Simulation summary

Zn3MgSe3Te [P3m1, trigonal] | DFT (r2SCAN) (remark: without LO-TO splitting) | highest zone-center phonon frequency: 306 cm⁻¹
γ-CsPbI3 [Pnma], -0.5% biaxial strain in the (001) plane | DFT (r2SCAN) (remark: without LO-TO splitting) | highest zone-center phonon frequency: 116 cm⁻¹
ZnCuSr2 [R3m, rhombohedral], under uniaxial strain of +1.2% in the [11-20] direction | PET-MAD-S 1.6 (machine-learned potential) (remark: without LO-TO splitting) | highest zone-center phonon frequency: 165 cm⁻¹
BiZr2NaTe2 [R-3m, rhombohedral] | DFT (PBEsol) (remark: without LO-TO splitting) | highest zone-center phonon frequency: 196 cm⁻¹
Li2HfN2 [P-3m1] | DFT (PBEsol) (remark: without LO-TO splitting) | highest zone-center phonon frequency: 646 cm⁻¹
Ba2GaO3Cl [P4/nmm] | r2SCAN+D3(BJ) (remark: without LO-TO splitting) | highest zone-center phonon frequency: 609 cm⁻¹
orthorhombic tin monosulfide [Pnma, orthorhombic], (001) in-plane biaxial strain of -1.5% | hybrid DFT (HSE06) (remark: without LO-TO splitting) | highest zone-center phonon frequency: 300 cm⁻¹
copper indium diselenide [Pm, monoclinic], at 0.5 GPa | rVV10 (remark: without LO-TO splitting) | highest zone-center phonon frequency: 208 cm⁻¹ [experiment: CuInSe2 (I-42d) at ambient pressure: highest zone-centre phonon 212 cm⁻¹ (unpolarised far-infrared reflectivity)]
Ni4SnSiO8 [F-43m] | SevenNet-l3i5 (machine-learned potential) (remark: without LO-TO splitting) | highest zone-center phonon frequency: 771 cm⁻¹
stannite-type SnHgCu2Te4 | DFT (r2SCAN) (remark: without LO-TO splitting) | highest zone-center phonon frequency: 187 cm⁻¹
AlGa5Sb6 [Pmm2, orthorhombic] | DFT (r2SCAN) (remark: without LO-TO splitting) | highest zone-center phonon frequency: 320 cm⁻¹
Mo2WB6 [R-3m] | PET-OMat-S (machine-learned potential) (remark: without LO-TO splitting) | highest zone-center phonon frequency: 849 cm⁻¹
Pt2Nb5Ta3 [Amm2, orthorhombic] | PET-MAD-S 1.6 (machine-learned potential) (remark: without LO-TO splitting) | highest zone-center phonon frequency: 224 cm⁻¹
HfHgF6 [R-3, rhombohedral] | DFT (PBEsol) (remark: without LO-TO splitting) | highest zone-center phonon frequency: 627 cm⁻¹
AsP [P-3m1, trigonal], at 4 GPa | r2SCAN+D3(BJ) (remark: without LO-TO splitting) | highest zone-center phonon frequency: 434 cm⁻¹
chalcopyrite AgAlS2 [I-42d], at 1.5 GPa | DFT (PBEsol) (remark: without LO-TO splitting) | highest zone-center phonon frequency: 447 cm⁻¹
Na2K3RbSb2 [P3m1, trigonal] | DFT (PBEsol) (remark: without LO-TO splitting) | highest zone-center phonon frequency: 151 cm⁻¹
GaAl3P2Bi2 [R3m, rhombohedral], (0001) in-plane biaxial strain of +0.75% | DFT (PBEsol) (remark: without LO-TO splitting) | highest zone-center phonon frequency: 414 cm⁻¹
ScLiCs2Cl6 [P-3m1, trigonal] | DFT (r2SCAN) (remark: without LO-TO splitting) | highest zone-center phonon frequency: 398 cm⁻¹
GeSi5C6 [Pmm2] | DFT (r2SCAN) (remark: without LO-TO splitting) | highest zone-center phonon frequency: 912 cm⁻¹
Ca3BaGe8 [R32, rhombohedral], at the lattice parameters of BaCa3Si8 | DFT (PBEsol) (remark: without LO-TO splitting) | highest zone-center phonon frequency: 295 cm⁻¹
In2CuAgS2Te2 [C2, monoclinic] | PET-OMAD-S+D3(BJ) (machine-learned potential) (remark: without LO-TO splitting) | highest zone-center phonon frequency: 301 cm⁻¹
CuSrSi [I41md, tetragonal] | PET-MAD-S 1.6 (machine-learned potential) (remark: without LO-TO splitting) | highest zone-center phonon frequency: 272 cm⁻¹
CrB-type tungsten monoboride | PET-MAD-S 1.6 (machine-learned potential) (remark: without LO-TO splitting) | highest zone-center phonon frequency: 653 cm⁻¹
AlLi8 [I4/mmm, tetragonal] | SevenNet-l3i5 (machine-learned potential) (remark: doubtful: it relaxed to a cell whose proportions differ from the given one's by over 8%; without LO-TO splitting) | highest zone-center phonon frequency: 334 cm⁻¹
Zn2YSbO6 [R3, rhombohedral] | DFT (r2SCAN) (remark: without LO-TO splitting) | highest zone-center phonon frequency: 704 cm⁻¹
In4BAs5 [Imm2, orthorhombic] | DFT (r2SCAN) (remark: without LO-TO splitting) | highest zone-center phonon frequency: 590 cm⁻¹
Ti3ZrN2 [Imma, orthorhombic] | PET-OMat-S (machine-learned potential) (remark: without LO-TO splitting) | highest zone-center phonon frequency: 603 cm⁻¹
Sc2O2ClBr [P4mm, tetragonal] | SOGGA (remark: without LO-TO splitting) | highest zone-center phonon frequency: 610 cm⁻¹
Ba4MgTe5 [I4/mmm] | PET-OMat-S (machine-learned potential) (remark: without LO-TO splitting) | highest zone-center phonon frequency: 185 cm⁻¹
GaAg3 [Pm-3m, cubic], (111)-plane biaxial strain: +1.6%, cell clamped out of plane | PET-OMat-S (machine-learned potential) (remark: without LO-TO splitting) | highest zone-center phonon frequency: 137 cm⁻¹
TlClBr2 [P1] | PET-MAD-S 1.6+D3(BJ) (machine-learned potential) (remark: without LO-TO splitting) | highest zone-center phonon frequency: 221 cm⁻¹